Computed values

[LDA] zinc-blende indium arsenide, ε_biax = -0.8% in the (001) plane: computed electronic band gap = 0.00 eV; vs measured: unstrained InAs (zinc blende, F-43m): band gap 0.42 eV
[LDA] cubic ScK₃F₆ in Fm-3m, No. 225, lattice parameters set to K₃GaF₆ values: computed electronic band gap = 6.45 eV
[HSE06@PBE] InAl3O6 in R3, +1.5% biaxial strain in the (11-20) plane: computed electronic band gap = 5.27 eV
[PBE] rhombohedral PbK₄CTe in R3m, No. 160: computed electronic band gap = 1.12 eV
[PBE+D3(BJ)] tetragonal beryllium sulfate (BeSO₄) in I-4, No. 82, [110] axis strained uniaxially by -2%: computed electronic band gap = 7.05 eV
[PBE] TiNiSi in F-43m: computed electronic band gap = 0.73 eV
[HSE06@PBE] orthorhombic Ge₂NF in Pmn2₁, No. 31: computed electronic band gap = 1.12 eV
[SCAN] AuCo4Al5 in Cm: computed electronic band gap = 0.00 eV
[mBJ] rhombohedral WMg₆TeO₁₂ in R-3, No. 148: computed electronic band gap = 4.63 eV
[PBE] tetragonal ZrHfBa₂O₆ in P4/mmm, No. 123: computed electronic band gap = 3.17 eV
[HSE06] ordered Hf₀.₅Zr₀.₅Se₂, sheet, uniaxial strain of -1.5% parallel to the shortest primitive vector: computed electronic band gap = 0.94 eV
[RPBE] cubic Al₂BiLaO₆ in Fm-3m, No. 225, lattice parameters set to LaLuAl₂O₆ values: computed electronic band gap = 2.23 eV
[WC] HfTi2TaO8 in Imm2: computed electronic band gap = 0.00 eV
[HSEsol] cassiterite (tin dioxide): computed electronic band gap = 2.69 eV; vs measured: band gap 3.59 eV (rutile, direct forbidden)
[r2SCAN] CuPt-ordered GaP₀.₅As₀.₅: computed electronic band gap = 1.44 eV; vs measured: GaP0.5As0.5 (alloy, F-43m): band gap 2.0 eV (300 K)
[HSE06@PBE] trigonal sulfur (S) in P3₂21, No. 154: computed electronic band gap = 2.95 eV; vs measured: S (Fddd): band gap 2.65 eV (direct)
[GW (G0W0 from PBE)] Zn2SSe in P-4m2: computed electronic band gap = 2.54 eV
[WC] orthorhombic Zn₃PBi in Pmm2, No. 25, +2.4% biaxial (001) strain at constant perpendicular cell length: computed electronic band gap = 0.00 eV
[HSE06] BiScO3 in Pnma: computed electronic band gap = 3.96 eV
[PBE] monoclinic Ga₂PbO₄ in Cc, No. 9: computed electronic band gap = 3.39 eV
[GW (G0W0 from PBE)] 2H-tungsten diselenide, ε_biax = +0.75% in the (0001) plane: computed electronic band gap = 1.33 eV; vs measured: unstrained WSe2 (P63/mmc): band gap 1.2 eV (indirect)
[PBEsol] monoclinic AlIn₇P₇As in Pm, No. 6, ε_biax = +1% in the (001) plane: computed electronic band gap = 0.54 eV
[HSE06@PBE] tetragonal TlAgI₂ in P4/mmm, No. 123: computed electronic band gap = 1.40 eV
[HSE06] 2H-CuAlO₂ in P6₃/mmc, No. 194, 3 GPa: computed electronic band gap = 3.35 eV